First-principles data

r2SCAN+U ΔSCF, scaled to measurement gives Lu2O3 (space group Ia-3) a predicted lowest Ce³⁺ 4f → 5d excitation energy of 2.47 eV.
r2SCAN+U ΔSCF, scaled to measurement predicts that NaBaH3 (space group Pnma) has a predicted lowest Ce³⁺ 4f → 5d excitation energy of 2.70 eV.
r2SCAN+U ΔSCF, scaled to measurement predicts that SrAl2S4 (space group I422) has a predicted lowest Ce³⁺ 4f → 5d excitation energy of 3.28 eV.
PBEsol ΔSCF, scaled to measurement predicts that rhombohedral Gd5O12Sc3 (space group R-3, #148) (site: Gd1) has a predicted lowest Ce³⁺ 4f → 5d excitation energy of 2.32 eV.
r2SCAN+U ΔSCF, scaled to measurement gives orthorhombic BCaClN2Sr (space group Pnma, #62) a predicted lowest Ce³⁺ 4f → 5d excitation energy of 2.84 eV.
PBEsol ΔSCF, scaled to measurement gives tetragonal CaCs2H4 (space group I4/mmm, #139) a predicted lowest Ce³⁺ 4f → 5d excitation energy of 2.41 eV.
PBEsol ΔSCF, scaled to measurement predicts that trigonal Gd6O(CO3)6(OH)4 (space group P3, #143) has a predicted lowest Ce³⁺ 4f → 5d excitation energy of 3.64 eV.
r2SCAN+U ΔSCF, scaled to measurement predicts that monoclinic AlCaGeLaN4 (space group P21, #4) has a predicted lowest Ce³⁺ 4f → 5d excitation energy of 2.44 eV.